At the DFT (LDA) level, AuRhNb6 (Pm-3, no. 200) shows a near-Fermi-level density of states (DOS, window half-width ≈ 0.4 eV) of 0.988 states/eV per atom, a G_Hill of 87.72 GPa, a VRH-averaged elastic modulus E of 232.5 GPa, a highest Γ-point phonon frequency of the simulation cell of 273.8 cm-1, a Poisson's ratio (Voigt–Reuss–Hill average) of 0.325 and a polycrystalline longitudinal sound velocity of 5.618 km/s. At the DFT-r2SCAN level, MgAuCsTe2 (Cmme, no. 67) (+3% (010) biaxial strain) shows a calculated lowest direct band-gap energy E_dir of 2.855 eV. At the DFT-r2SCAN level, RuPtO4 (Cmmm) (at 6 GPa) shows a lattice parameter a of 6.327 Å, a unit-cell parameter b of 6.336 Å, a c-axis lattice parameter of 3.122 Å, a density of 9.559 g/cm3, a mean nearest-neighbor separation of 1.948 Å and a shortest Ru–neighbor distance in the first coordination shell of 1.927 Å. According to DFT-r2SCAN, ZrVAs2 (P63mc) (on the lattice of ZrTiAs2) has a mean nearest-neighbor separation of 2.611 Å and an avg. NN distance at the V site (6 neighbors) of 2.595 Å. At the SOGGA level, ilmenite-type magnesium titanium trioxide shows a calculated energy gap of 3.60 eV. Experiment gives MgTiO3 (R-3) a band gap of 3.7 eV (298 K). At the DFT-r2SCAN level, CuCaSi3 (I4mm, no. 107) shows an ab-plane electron-phonon resistivity at room temperature of 11.03 uOhm cm, a ρph(300 K) along c of 44.35 uOhm cm, a dimensionless electron–phonon coupling λel-ph of 0.413 and a mean free path of electrons at room temperature of 12.81 nm. According to SCAN+rVV10, SrBaLi2Sb2 (P-4m2, no. 115) has an atomic volume of 35.6 Å3/atom. At the DFT-r2SCAN level, ZrCo3Al2 (P4/mmm) shows a lattice parameter a of 2.862 Å, a c-axis lattice parameter of 9.336 Å, a density of 6.989 g/cm3 and a mean nearest-neighbor separation of 2.507 Å. At the DFT-PBEsol level, ZnHgCd2S4 (R3m, no. 160) shows a lowest optical phonon frequency at Γ (imaginary shown as negative) of 25.10 cm-1. At the SevenNet-0+D3(BJ) (machine-learned potential) level, Bi4Sr4Rb3K (I4mm, no. 107) (remark: doubtful: it relaxed to a cell whose proportions differ from the given one's by over 8%) shows an atomic volume of 45.3 Å3/atom. At the DFT-r2SCAN level, B2PSb (I-42d, no. 122) shows a density of 4.991 g/cm3, a mean nearest-neighbor separation of 2.050 Å, a lattice parameter a of 4.901 Å, a c-axis lattice parameter of 9.662 Å and an avg. NN distance at the Sb site (4 neighbors) of 2.265 Å. At the PBEsol+DMFT level, NbSi (Cmcm) shows a maximum long-time d-shell magnetic moment in the paramagnetic phase of 0.072 μ_B, a highest instantaneous on-site magnetic moment of the d electrons of 1.724 μ_B and a quasi-particle mass in units of the bare band mass of 1.095. At the DFT (LDA) level, GaInSc2O6 (P-3m1, no. 164) shows an average electron effective mass of 0.29 m_e. According to DFT-r2SCAN, 15R-zinc monosulfide (+1.5% (0001) biaxial strain) (remark: doubtful: a label or description may not fit the structure that was computed) has a lattice parameter a of 3.864 Å and a c-axis lattice parameter of 46.40 Å. Experiment gives unstrained ZnS (15-layer polytype, R3m) a = 3.83, c = 46.88 Å (single crystal, single-crystal X-ray diffraction). According to WC, silver aluminum ditelluride (AgAlTe2) (R-3m, no. 166) (remark: doubtful: the gap is so narrow that the bands may be inverted) has an average electron effective mass of 0.29 m_e. According to r2SCAN+D4, Li2RbPSeS3 (Cm) has an atomic volume of 23.0 Å3/atom.